Calculated properties

Within r²SCAN, Y3Ag3ZrTe8 (space group R-3m) is found to have a ρ of 6.122 g/cm^3, an average nearest-neighbor distance of 3.011 Å, a cell length a of 8.666 Å, a cell parameter along the c axis of 21.30 Å and a mean distance d_avg of the 6 nearest atoms from the Ag site of 3.052 Å.
LiAg2Al3O6 (space group #12) was studied in r²SCAN, where its ρ equals 5.203 g/cm^3, its average nearest-neighbor distance equals 1.934 Å, its cell length a equals 4.974 Å, its lattice constant b equals 8.616 Å, its cell parameter along the c axis equals 6.180 Å and its β (conventional cell) equals 105.6 °.
Measurements on HfNi2 (Fd-3m) find a = 6.906 Å (diffraction). C15 HfNi2 was studied in r²SCAN, where its ρ equals 12.15 g/cm^3, its average nearest-neighbor distance equals 2.567 Å, its cell length a equals 6.864 Å and its mean distance d_avg of the 16 nearest atoms from the Hf site equals 2.877 Å.
Zr4AgGa (space group #97) was studied in r²SCAN, where its ρ equals 7.222 g/cm^3 and its average nearest-neighbor distance equals 2.828 Å.
Ti3Ta2NbMn3Ru3 (space group Cmm2) was studied in r²SCAN, where its ρ equals 10.29 g/cm^3, its average nearest-neighbor distance equals 2.626 Å, its cell length a equals 4.328 Å, its lattice constant b equals 12.98 Å, its cell parameter along the c axis equals 6.123 Å and its average bond length from Nb to its 14 closest atoms equals 2.834 Å.
Within r²SCAN, HgZn3S3Se (space group #156) is found to have a ρ of 5.432 g/cm^3, an average nearest-neighbor distance of 2.377 Å, a cell length a of 3.937 Å, a cell parameter along the c axis of 13.02 Å and a mean distance d_avg of the 4 nearest atoms from the Hg site of 2.526 Å.
ScPd2Zn (space group P4/mmm) was studied in r²SCAN, where its ρ equals 8.530 g/cm^3, its average nearest-neighbor distance equals 2.772 Å, its cell length a equals 4.114 Å, its cell parameter along the c axis equals 3.717 Å and its mean distance d_avg of the 12 nearest atoms from the Zn site equals 2.818 Å.
Within GGA-PBEsol, HgPbSnSe3 (space group #156) is found to have a ρ of 8.193 g/cm^3, an average nearest-neighbor distance of 2.928 Å, a cell length a of 4.204 Å, a cell parameter along the c axis of 10.11 Å and a mean distance d_avg of the 6 nearest atoms from the Hg site of 2.885 Å.
When In2S3 (β, I41/amd) is measured, the density is 4.61 g/cm³. diindium trisulfide (space group #109) was studied in r²SCAN, where its ρ equals 3.512 g/cm^3, its average nearest-neighbor distance equals 2.437 Å, its cell length a equals 7.292 Å, its cell parameter along the c axis equals 11.59 Å and its mean distance d_avg of the 4 nearest atoms from the In site equals 2.491 Å.
InSnSb (space group #216) was studied in r²SCAN, where its ρ equals 6.089 g/cm^3, its average nearest-neighbor distance equals 3.157 Å, its cell length a equals 7.291 Å and its mean distance d_avg of the 4 nearest atoms from the Sb site equals 3.157 Å.
Within r²SCAN, SrMgTaPt2 (space group #119) is found to have a ρ of 10.52 g/cm^3, an average nearest-neighbor distance of 2.779 Å, a cell length a of 4.414 Å, a cell parameter along the c axis of 11.07 Å and a mean distance d_avg of the 4 nearest atoms from the Ta site of 2.624 Å.
Within r²SCAN, ZrPdNiSi2 (space group #119) is found to have a ρ of 7.061 g/cm^3, an average nearest-neighbor distance of 2.445 Å, a cell length a of 3.826 Å, a cell parameter along the c axis of 10.04 Å and a mean distance d_avg of the 4 nearest atoms from the Pd site of 2.349 Å.
Within r²SCAN, AgCuGa2Se4 (space group #121) is found to have a ρ of 5.586 g/cm^3, an average nearest-neighbor distance of 2.442 Å, a cell length a of 5.625 Å, a cell parameter along the c axis of 11.78 Å and a mean distance d_avg of the 4 nearest atoms from the Ga site of 2.448 Å.
Within r²SCAN, K3NaW2O8 (space group #164) is found to have a ρ of 4.413 g/cm^3, an average nearest-neighbor distance of 2.008 Å, a cell length a of 6.016 Å, a cell parameter along the c axis of 7.636 Å and an average bond length from W to its 4 closest atoms of 1.780 Å.
Within r²SCAN, SrRh4P3 (space group #123) is found to have a ρ of 7.390 g/cm^3, an average nearest-neighbor distance of 2.444 Å, a cell length a of 3.922 Å, a cell parameter along the c axis of 8.652 Å and a mean distance d_avg of the 16 nearest atoms from the Sr site of 3.380 Å.
CsZn4P2As (space group #123) was studied in r²SCAN, where its ρ equals 4.989 g/cm^3, its average nearest-neighbor distance equals 2.598 Å, its cell length a equals 4.096 Å, its cell parameter along the c axis equals 10.54 Å and its mean distance d_avg of the 4 nearest atoms from the Zn site equals 2.518 Å.